Calculated properties

* Rh2CoAl4 [P4/mmm], point defect Ir_Rh (site 1 of 2), substituted fraction x = 1/8: r2SCAN meta-GGA unit cell dimension a 4.153 Å, unit cell dimension c 5.718 Å, average of the 8 shortest interatomic distances from the doping site 2.513 Å, relative change in volume per atom 0.195 %
* Au5Ag4Al [P4/mmm]: r2SCAN meta-GGA unit cell dimension a 2.947 Å, unit cell dimension c 19.71 Å, density 14.01 g/cm^3, average distance from each atom to its closest neighbor 2.836 Å, minimum nearest-neighbour distance 2.681 Å
* ZrGeSi2O8 [Pm]: r2SCAN meta-GGA unit cell dimension a 4.385 Å, cell parameter along the b axis 2.871 Å, unit cell dimension c 8.957 Å, density 5.125 g/cm^3, average distance from each atom to its closest neighbor 1.835 Å, mean bond length at the Zr site for 6-fold coordination 2.059 Å
* HgZnSe2 [P1]: r2SCAN meta-GGA unit cell dimension a 4.157 Å, cell parameter along the b axis 7.227 Å, unit cell dimension c 7.291 Å
* IrCo3Si2 [Pmc21]: DFT (PBEsol) unit cell dimension a 3.724 Å, cell parameter along the b axis 7.050 Å, unit cell dimension c 5.112 Å, density 10.52 g/cm^3, average distance from each atom to its closest neighbor 2.297 Å, mean bond length at the Ir site for 13-fold coordination 2.604 Å
* beta-copper iodide [P-3m1], point defect S_I, substituted fraction x = 1/18: r2SCAN+D3(BJ) unit cell dimension a 4.087 Å, unit cell dimension c 7.142 Å, average of the 4 shortest interatomic distances from the doping site 2.238 Å, relative change in volume per atom -1.271 %
* KNa2PO3S [Cm], Cl substituting for S, 1 in 4: HSE06 hybrid DFT unit cell dimension a 7.737 Å, cell parameter along the b axis 7.876 Å, unit cell dimension c 5.540 Å, average distance from the dopant atom to the nearest neighboring atom 2.661 Å, relative change in volume per atom 1.609 %
* TiMoAlN [P63mc], point defect Sb_Mo, substituted fraction x = 1/8: r2SCAN meta-GGA unit cell dimension a 2.998 Å, unit cell dimension c 13.75 Å, average of the 3 shortest interatomic distances from the doping site 2.618 Å, relative change in volume per atom 3.417 %
* La2NBi [P4/nmm]: r2SCAN meta-GGA unit cell dimension a 4.833 Å, unit cell dimension c 9.559 Å, density 7.449 g/cm^3, average distance from each atom to its closest neighbor 2.630 Å, minimum nearest-neighbour distance 2.268 Å; vs experimental value: a = 4.806, c = 9.483 Å
* AcZnPO [P4/nmm]: r2SCAN meta-GGA unit cell dimension a 4.116 Å, unit cell dimension c 9.183 Å
* Mn2Pt3Ni5 [P4/mmm], point defect Pd_Ni (site 2 of 3), doped with 10% palladium: DFT (PBEsol) unit cell dimension a 2.693 Å, unit cell dimension c 17.35 Å, average of the 12 shortest interatomic distances from the doping site 2.670 Å, relative change in volume per atom 2.032 %
* In5GaP5As [P3m1], Sb substituting for P (site 4 of 5), 1 in 20: r2SCAN meta-GGA unit cell dimension a 4.167 Å, unit cell dimension c 20.45 Å, average of the 4 shortest interatomic distances from the doping site 2.731 Å, relative change in volume per atom 1.384 %